At the DFT (LDA) level, tetragonal SnZrSe2S2 (P-4) shows an average electron effective mass of 0.72 m₀.

At the DFT-PBEsol level, trigonal ordered In0.5Ga0.5P (P3m1) (-3% biaxial strain in the (0001) plane) shows an average electron effective mass of 0.10 m₀. In experiments on In0.5Ga0.5P (alloy, F-43m), the electron mass is 0.092 m_e (film, optically detected cyclotron resonance).

According to DFT-r2SCAN, hexagonal ordered Si0.5Ge0.5 (P-6m2) (-0.75% biaxial strain in the (10-10) plane) has an average electron effective mass of 0.32 m₀.

According to DFT-PBEsol, trigonal ThNa2Sb2 (P-3m1) (+0.75% shear strain between [1-100] and [11-20]) (remark: doubtful) has an average electron effective mass of 0.50 m₀.

At the DFT (LDA) level, ScSb3Se4Te2 (Cm) (-1% uniaxial strain along [010]) shows an average electron effective mass of 0.29 m₀.

According to DFT (LDA), tetragonal MnK2Cl4Br2 (I4/mmm) (+1.2% uniaxial strain along [001]) has an average electron effective mass of 0.66 m₀.

According to optB88-vdW, tetragonal AuCuSr4Sb2 (P4/mmm) (remark: doubtful: the gap is so narrow that the bands may be inverted) has an average electron effective mass of 0.15 m₀.

At the mBJ level, monoclinic ordered CdSe0.75Te0.25 (Cm) (-1.2% biaxial strain in the (100) plane) shows an average electron effective mass of 0.17 m₀.